First-principles data

TaNb₂W₂V [No. 65] was studied in LDA, where its DOS within ~0.2 eV of EF equals 1.053 states/eV per atom.
Within r²SCAN, TaWAl₂ [No. 6] is found to have a DOS within ~0.2 eV of EF of 0.368 states/eV per atom, a mean Fermi velocity ⟨vF⟩ of 5.566 10⁵ m/s, a VRH shear modulus G of 85.48 GPa, a modulus of elasticity (Hill average) of 222.1 GPa, a Drude plasma energy ħω_p averaged over directions of 4.663 eV and a ρ0λ averaged over transport directions of 14.57 10⁻¹⁶ Ω m².
BaSr₃N₄Cl₂ [No. 1] was studied in GGA-PBEsol, where its average volume per atom equals 20.1 A^3/atom.
Within LDA, Pt₄Au [No. 166] is found to have an E_f of 0.02 eV/atom.
Pd₄Au [No. 71] ((010) plane strained biaxially by +0.5%) was studied in EAM (force field), where its total energy per atom referenced to zero strain equals 0.274 meV per atom and its mean in-plane stress (negative in compression) equals 0.568 GPa.
Within PBEsol+D3(BJ), In₃GaTe₂Se₂ [No. 8] is found to have a calculated band gap of 0.29 eV.
ScCo₂Sn [No. 225] (15 GPa) was studied in LDA, where its DOS within ~0.2 eV of EF equals 0.556 states/eV per atom, its mean Fermi velocity ⟨vF⟩ equals 3.171 10⁵ m/s, its DOS spin polarization near EF equals 29.83 % and its max. atomic spin moment ms equals 0.524 μ_B. Experimentally, ScCo2Sn (Fm-3m) at ambient pressure has an ordered moment of 0.55 μB (for Co, magnetization at 5 K).
Within HSE06+D3(BJ), TaNbPt₂S₆Se₂ [No. 8] is found to have an E_f of -0.74 eV/atom.